Computed values

crystal; space group; case; theory; remark; result; lab value
TaTiV2Pd12; I4/mmm, #139; -; MACE-MPA-0 (machine-learned potential); -; "C44 120.4 GPa; ν (Hill average) 0.276; longitudinal wave speed cL in a polycrystal 5.378 km/s; polycrystalline transverse sound velocity 2.993 km/s; θD from elastic constants 400.8 K"; -
FeCo15Ni4; P4/mmm, #123; -; PET-OMat-S (machine-learned potential); -; "C44 132.8 GPa; ν (Hill average) 0.284; longitudinal wave speed cL in a polycrystal 5.790 km/s; polycrystalline transverse sound velocity 3.181 km/s; θD from elastic constants 476.4 K"; -
ZnSnO3 (zinc metastannate); R32, #155; -; SevenNet-l3i5 (machine-learned potential); -; "C44 45.11 GPa; ν (Hill average) 0.355; longitudinal wave speed cL in a polycrystal 5.778 km/s; polycrystalline transverse sound velocity 2.743 km/s; θD from elastic constants 402.2 K"; -
Hg4Cd3Se2Te5; R3m, #160; -; PET-OMAD-S (machine-learned potential); -; "C44 10.54 GPa; ν (Hill average) 0.367; longitudinal wave speed cL in a polycrystal 2.901 km/s; polycrystalline transverse sound velocity 1.329 km/s; θD from elastic constants 139.4 K"; -
Mn5Fe2Ni3; P4/mmm, #123; -; PET-OMat-S (machine-learned potential); -; "C44 94.06 GPa; ν (Hill average) 0.285; longitudinal wave speed cL in a polycrystal 5.115 km/s; polycrystalline transverse sound velocity 2.806 km/s; θD from elastic constants 407.1 K"; -
ScCu4P2; P42/mnm; -; PET-OMat-S (machine-learned potential); -; "C44 56.83 GPa; ν (Hill average) 0.307; longitudinal wave speed cL in a polycrystal 5.694 km/s; polycrystalline transverse sound velocity 3.006 km/s; θD from elastic constants 420.8 K"; -
Y3TaCo8; R3m, #160; -; SevenNet-l3i5 (machine-learned potential); -; "C44 22.29 GPa; ν (Hill average) 0.421; longitudinal wave speed cL in a polycrystal 4.022 km/s; polycrystalline transverse sound velocity 1.489 km/s; θD from elastic constants 206.7 K"; -
L12 NbRu3; -; -; GGA-PBEsol; -; "C44 187.0 GPa; ν (Hill average) 0.286; longitudinal wave speed cL in a polycrystal 6.545 km/s; polycrystalline transverse sound velocity 3.580 km/s; θD from elastic constants 489.9 K"; -
MgZrHg; P4/nmm, #129; -; BEEF-vdW; -; C44 46.41 GPa; -
RbTlHg2Sb2; P-3m1; -; r²SCAN; -; "C44 11.56 GPa; ν (Hill average) 0.288; longitudinal wave speed cL in a polycrystal 2.403 km/s; polycrystalline transverse sound velocity 1.311 km/s; θD from elastic constants 133.3 K"; -
Zr4PtCu; I422; -; EAM (force field); -; "C44 42.75 GPa; ν (Hill average) 0.417; longitudinal wave speed cL in a polycrystal 4.090 km/s; polycrystalline transverse sound velocity 1.541 km/s; θD from elastic constants 193.1 K"; -
Y2SnN; P63/mmc, #194; -; PET-MAD-S 1.6 (machine-learned potential); -; "C44 63.11 GPa; ν (Hill average) 0.250; longitudinal wave speed cL in a polycrystal 5.244 km/s; polycrystalline transverse sound velocity 3.027 km/s; θD from elastic constants 364.1 K"; -
NaCl (sodium chloride); R3m, #160; -; MACE-MPA-0 (machine-learned potential); -; "C44 4.52 GPa; ν (Hill average) 0.387; longitudinal wave speed cL in a polycrystal 3.972 km/s; polycrystalline transverse sound velocity 1.705 km/s; θD from elastic constants 182.6 K"; "NaCl (Fm-3m): Poisson's ratio = 0.24 (Voigt average from experimental elastic constants), Debye temperature = 321 K (from elastic constants); NaCl (halite, Fm-3m): longitudinal speed of sound = 4.6 km/s, transverse speed of sound = 2.65 km/s"
Rb2KCu3As2; R-3m; -; MACE-MPA-0 (machine-learned potential); -; "C44 6.66 GPa; ν (Hill average) 0.383; longitudinal wave speed cL in a polycrystal 2.550 km/s; polycrystalline transverse sound velocity 1.111 km/s; θD from elastic constants 123.7 K"; -
HfAlN; P4/nmm, #129; -; PET-OMat-S (machine-learned potential); -; "C44 89.12 GPa; ν (Hill average) 0.279; longitudinal wave speed cL in a polycrystal 5.556 km/s; polycrystalline transverse sound velocity 3.075 km/s; θD from elastic constants 432.8 K"; -
CoP2O6 (cobalt metaphosphate); P-31m, #162; constrained to the CoAs2O6 lattice; r²SCAN; -; "C44 43.12 GPa; maximum site-projected spin moment 2.756 Bohr magnetons; ν (Hill average) 0.214; longitudinal wave speed cL in a polycrystal 7.010 km/s; polycrystalline transverse sound velocity 4.230 km/s; θD from elastic constants 648.9 K"; -
Mg6SnAl; P4/mmm; -; DFT-LDA; doubtful: the k-mesh, or the interpolation on it, may be too coarse; C44 22.00 GPa; -
YZr3N4; P63/mmc, #194; -; PET-OMAD-S (machine-learned potential); -; "C44 151.7 GPa; ν (Hill average) 0.239; longitudinal wave speed cL in a polycrystal 7.504 km/s; polycrystalline transverse sound velocity 4.394 km/s; θD from elastic constants 628.5 K"; -
HgMnSeTe; P3m1, #156; -; SevenNet-0 (machine-learned potential); -; "C44 8.02 GPa; ν (Hill average) 0.401; longitudinal wave speed cL in a polycrystal 3.002 km/s; polycrystalline transverse sound velocity 1.222 km/s; θD from elastic constants 130.9 K"; -
UIn3; Pm-3m; -; HSE; not the ground state; "C44 45.26 GPa; maximum site-projected spin moment 2.654 Bohr magnetons; ν (Hill average) 0.238; longitudinal wave speed cL in a polycrystal 3.582 km/s; polycrystalline transverse sound velocity 2.100 km/s; θD from elastic constants 236.5 K"; ordered moment = 1 μB (for U), Debye temperature = 174 K (AuCu3 type, powder, 0 K, calorimetric, approximate, not corrected for antiferromagnetic contribution, low-temperature specific heat)
MnRuRhGa; R3m, #160; -; SevenNet-l3i5 (machine-learned potential); -; "C44 24.05 GPa; highest zone-center phonon frequency of the computed cell 229.8 1/cm; ν (Hill average) 0.443; longitudinal wave speed cL in a polycrystal 5.140 km/s; polycrystalline transverse sound velocity 1.644 km/s; θD from elastic constants 232.5 K"; -
BaSnO3; R-3m; -; rigid-ion Morse (force field); -; "C44 29.40 GPa; ν (Hill average) 0.304; longitudinal wave speed cL in a polycrystal 4.913 km/s; polycrystalline transverse sound velocity 2.607 km/s; θD from elastic constants 347.5 K"; BaSnO3 (Pm-3m): Poisson's ratio = 0.221 (polycrystal, 95% dense, ultrasonic pulse-echo), longitudinal speed of sound = 6373 m/s, or 6.373 km/s (ceramic, 95% dense, ultrasonic pulse-echo), transverse speed of sound = 3.82 km/s (polycrystal, 95% dense, 295 K, ultrasonic pulse-echo), Debye temperature = 522 K (ceramic, from elastic constants, 95% dense, ultrasonic pulse-echo)
Y4SnN5; I4/m, #87; -; PET-MAD-S 1.6 (machine-learned potential); -; "C44 107.1 GPa; ν (Hill average) 0.197; longitudinal wave speed cL in a polycrystal 6.786 km/s; polycrystalline transverse sound velocity 4.171 km/s; θD from elastic constants 561.2 K"; -
Cu2Ge3; P63/mmc, #194; -; PET-OMAD-S (machine-learned potential); -; "C44 26.20 GPa; ν (Hill average) 0.361; longitudinal wave speed cL in a polycrystal 4.418 km/s; polycrystalline transverse sound velocity 2.062 km/s; θD from elastic constants 274.7 K"; -
TiCuSiP; P4/nmm; -; MACE-MPA-0 (machine-learned potential); -; "C44 81.13 GPa; ν (Hill average) 0.234; longitudinal wave speed cL in a polycrystal 6.537 km/s; polycrystalline transverse sound velocity 3.852 km/s; θD from elastic constants 532.8 K"; -
Ta2Nb3Ti2; R-3m, #166; -; PET-OMat-S (machine-learned potential); -; "C44 19.57 GPa; ν (Hill average) 0.438; longitudinal wave speed cL in a polycrystal 4.205 km/s; polycrystalline transverse sound velocity 1.394 km/s; θD from elastic constants 180.5 K"; -
ZrTaC2; P-3m1; -; PET-OMat-S (machine-learned potential); -; "C44 198.9 GPa; ν (Hill average) 0.218; longitudinal wave speed cL in a polycrystal 6.996 km/s; polycrystalline transverse sound velocity 4.200 km/s; θD from elastic constants 602.9 K"; -
TiAg2Al5; I4/mmm, #139; -; MACE-MPA-0 (machine-learned potential); -; "C44 44.54 GPa; ν (Hill average) 0.295; longitudinal wave speed cL in a polycrystal 5.357 km/s; polycrystalline transverse sound velocity 2.887 km/s; θD from elastic constants 380.4 K"; -
MgCd3S2Se2; R3m; -; SevenNet-l3i5 (machine-learned potential); -; "C44 13.95 GPa; ν (Hill average) 0.350; longitudinal wave speed cL in a polycrystal 3.945 km/s; polycrystalline transverse sound velocity 1.895 km/s; θD from elastic constants 210.8 K"; -
Ga8TeSe4S3; P3m1, #156; -; PET-OMAD-S+D3(BJ) (machine-learned potential); -; "C44 11.74 GPa; ν (Hill average) 0.270"; -
MnFe3Ni3; R3m; -; SevenNet-0 (machine-learned potential); -; "C44 13.51 GPa; ν (Hill average) 0.418"; -
BaZnGe2O6; R-3, #148; -; rigid-ion Morse (force field); -; "C44 13.41 GPa; ν (Hill average) 0.303; longitudinal wave speed cL in a polycrystal 5.383 km/s; polycrystalline transverse sound velocity 2.861 km/s; θD from elastic constants 391.3 K"; -